First-principles data

[DFT-r2SCAN] monoclinic Rb₂CuSbSe₄ in #11 (remark: the crystal is unstable): energy released on O₂ uptake = 4.23 eV per molecule
[DFT-r2SCAN] ThSbTe in P4/nmm: density ρ = 8.80 g/cm³, formation energy with respect to competing phases = -45 meV atom⁻¹, cohesive energy of the solid = 4.80 eV/atom, DOS at EF = 0.40 per eV per atom
[DFT-r2SCAN] orthorhombic TmHf₅NiTe₂ in #38: average volume per atom = 21.0 Å^3/atom
[PBEsol+DMFT at 600 K] tetragonal KYCo₂O₅ in #123, double counting: following, kelvin: 600: spectral weight on magnetic ions normalised to the total at the poorer edge of the DMFT energy gap, assigned 0 if there is no gap or a broad band sets it = 81 %
[r2SCAN+U+rVV10] double perovskite Cs2NaFeCl6 in Fm-3m: average volume per atom = 27.0 Å^3/atom [experimental value: volume 27.64 Å³/atom (300 K, diffraction)]
[DFT-r2SCAN] rhombohedral LuBiO₃ in #161: enthalpy of formation = -2.53 eV/atom
[PBEsol+DMFT at 600 K] rhombohedral lanthanum chromite (LaCrO₃) in #167, double counting: following, kelvin: 600: spectral weight on magnetic ions normalised to the total at the poorer edge of the DMFT energy gap, assigned 0 if there is no gap or a broad band sets it = 75 %
[HSEsol] defect chalcopyrite HgAl₂S₄: computed bandgap = 3.22 eV